DFT results

The Cd_Zn defect (site 2 of 5) in zinc sulfide (space group Cm, No. 8) (site fraction 1/15) was studied in HSE06@PBE, where its calculated largest energy gap near the Fermi level equals 3.273 eV and its calculated energy gap between occupied and unoccupied states equals 3.273 eV. In experiments on undoped ZnS (phase not stated), the band gap is 3.54 eV (300 K, direct). Within PBE+D3(BJ), the Cd_Al defect in ordered AlAs0.5P0.5 (space group P-4m2, No. 115) (site fraction 1/16) is found to have a calculated largest energy gap near the Fermi level of 1.111 eV and a calculated energy gap between occupied and unoccupied states of 0.000 eV. The Mo_W defect in tungstenite (tungsten disulfide) (space group P63/mmc, No. 194) (1-in-8 doping, with +2.4% equibiaxial strain parallel to (0001)) was studied in LDA (VWN), where its calculated largest energy gap near the Fermi level equals 0.658 eV and its calculated energy gap between occupied and unoccupied states equals 0.658 eV. Experimentally, undoped WS2 (P63/mmc) has a band gap of 1.4 eV (indirect, bulk). The F_O defect in sinoite (disilicon dinitride oxide) (site fraction 1/6) was studied in DFT-LDA, where its calculated largest energy gap near the Fermi level equals 3.979 eV and its calculated energy gap between occupied and unoccupied states equals 0.000 eV. ScInGa2O6 (space group P-3m1, No. 164) was studied in GGA-PBE, where its calculated largest energy gap near the Fermi level equals 2.204 eV and its calculated energy gap between occupied and unoccupied states equals 2.204 eV. The Te_I defect (next to 3 Pb) in PbSnI4 (space group R-3m, No. 166) (6.25% Te-doped) was studied in HSE06 hybrid DFT (remark: doubtful: the moment doesn't fit the electron count, so bands are partly filled on this k-mesh), where its calculated largest energy gap near the Fermi level equals 2.154 eV, its calculated energy gap between occupied and unoccupied states equals 0.000 eV, its net magnetic moment of the simulation cell (spin only) equals 0.749 μ_B and its largest local magnetic moment (spin contribution) equals 0.221 μ_B. cubic gallium phosphide was studied in RPBE, where its calculated largest energy gap near the Fermi level equals 1.756 eV and its calculated energy gap between occupied and unoccupied states equals 1.756 eV. Experiment gives GaP (F-43m) a band gap of 2.2 eV (zincblende, 300 K). Ge7Si3 (space group R3m) was studied in GGA-PBEsol, where its calculated largest energy gap near the Fermi level equals 0.327 eV and its calculated energy gap between occupied and unoccupied states equals 0.327 eV. The Sn_Al defect (site 2 of 4) in GaAl2N3 (space group Cm, No. 8) (site fraction 1/12) was studied in mBJ, where its calculated largest energy gap near the Fermi level equals 3.461 eV and its calculated energy gap between occupied and unoccupied states equals 0.000 eV. As measured, GaAl2N3 (alloy, P63mc) has a band gap of 4.87 eV (film, optical transmittance and reflectance). Within HSE06+D4, the P_O defect (4-fold site) in hexagonal lanthanum oxide (5.56% P-doped) is found to have a calculated largest energy gap near the Fermi level of 2.832 eV, a calculated energy gap between occupied and unoccupied states of 0.000 eV, a net magnetic moment of the simulation cell (spin only) of 1 μ_B and a largest local magnetic moment (spin contribution) of 0.505 μ_B. In experiments on undoped La2O3 (P-3m1), the band gap is 6.0 eV (indirect, approximate). Within HSE06 hybrid DFT, beta-cristobalite silica (space group I-42d, No. 122) (ε_biaxial = +1%, strain plane (001)) is found to have a calculated largest energy gap near the Fermi level of 7.422 eV and a calculated energy gap between occupied and unoccupied states of 7.422 eV. In experiments on unstrained SiO2 (phase not stated), the band gap is 9.0 eV (300 K). Within PW91, PbMgSeTe (space group R3m, No. 160) is found to have a calculated largest energy gap near the Fermi level of 0.550 eV and a calculated energy gap between occupied and unoccupied states of 0.550 eV. The Li_i^0 defect in zinc-blende ZnSe (space group F-43m, No. 216) (32-atom supercell) was studied in DFT-LDA, where its calculated largest energy gap near the Fermi level equals 1.250 eV and its calculated energy gap between occupied and unoccupied states equals 0.000 eV. When undoped ZnSe (F-43m) is measured, the band gap is 2.82 eV. The Bi_Se defect in ordered Cd0.5Zn0.5Se0.5Te0.5 (space group Pmm2, No. 25) (25% Bi-doped) was studied in rSCAN, where its calculated largest energy gap near the Fermi level equals 0.294 eV and its calculated energy gap between occupied and unoccupied states equals 0.000 eV. Within GGA-PBE, the Y_Ca defect in cesium calcium chloride (space group Cmmm, No. 65) ((110) biaxial strain ε∥ = -1.5% (ordered-cell indexing), 25% Y) is found to have a calculated largest energy gap near the Fermi level of 4.978 eV and a calculated energy gap between occupied and unoccupied states of 0.000 eV. Within HSE06 hybrid DFT, the v_Te^0 defect (next to 6 Ge) in ScGe2SbTe5 (space group P3m1, No. 156) (36-atom supercell) is found to have a calculated largest energy gap near the Fermi level of 0.502 eV and a calculated energy gap between occupied and unoccupied states of 0.502 eV. Within GGA-PBEsol, the v_Te^0 defect in magnesium telluride (space group F-43m, No. 216) (32-atom supercell) is found to have a calculated largest energy gap near the Fermi level of 1.687 eV and a calculated energy gap between occupied and unoccupied states of 1.687 eV. Experimentally, undoped MgTe (zincblende, F-43m) has a band gap of 3.4 eV (direct, low temperature). The Cr_Co^0 defect in spinel cobalt chromite (space group Fd-3m, No. 227) (28-atom supercell) was studied in HSE06 hybrid DFT, where its calculated largest energy gap near the Fermi level equals 1.885 eV, its calculated energy gap between occupied and unoccupied states equals 1.885 eV, its net magnetic moment of the simulation cell (spin only) equals 36.99 μ_B and its largest local magnetic moment (spin contribution) equals 3.595 μ_B. In experiments on undoped CoCr2O4 (Fd-3m), the band gap is 2.5 eV (single crystal, 10 K, optical conductivity onset from reflectivity). The v_S^0 defect (next to 3 Cd and 1 Hg) in Cd2HgS2Se (space group Cm, No. 8) (36-atom supercell) was studied in HSE06@PBE, where its calculated largest energy gap near the Fermi level equals 1.939 eV and its calculated energy gap between occupied and unoccupied states equals 1.939 eV. Within DFT-LDA, the N_O defect in brucite-type H2NiO2 (+0.75% equibiaxial strain parallel to (0001), N doping level 5.56%) is found to have a calculated largest energy gap near the Fermi level of 0.364 eV and a calculated energy gap between occupied and unoccupied states of 0.000 eV. Experimentally, undoped H2NiO2 (P-3m1) has a band gap of 3.5 eV (powder, UV-Vis diffuse reflectance edge). Within GGA-PBEsol, the H_i^0 defect in GeSi2N4 (space group I-42d, No. 122) (28-atom supercell) is found to have a calculated largest energy gap near the Fermi level of 2.360 eV and a calculated energy gap between occupied and unoccupied states of 0.000 eV. Within GGA-PBE, the Li_Zn defect in ordered Mg0.5Zn0.5Se (space group R-3m, No. 166) (site fraction 1/7) is found to have a calculated largest energy gap near the Fermi level of 0.671 eV and a calculated energy gap between occupied and unoccupied states of 0.000 eV. ZnSiN2 (space group P3m1) was studied in HSE06@PBE, where its calculated largest energy gap near the Fermi level equals 2.088 eV and its calculated energy gap between occupied and unoccupied states equals 2.088 eV. P substituting for C (5-fold site) in rhombohedral Al4C3 (space group R-3m) (under +1.5% of biaxial strain in the (0001) plane, 1 in 12) was studied in GGA-PBEsol, where its calculated largest energy gap near the Fermi level equals 1.052 eV and its calculated energy gap between occupied and unoccupied states equals 0.000 eV. As measured, undoped Al4C3 (R-3m) has a band gap of 2.0 eV (approximate value).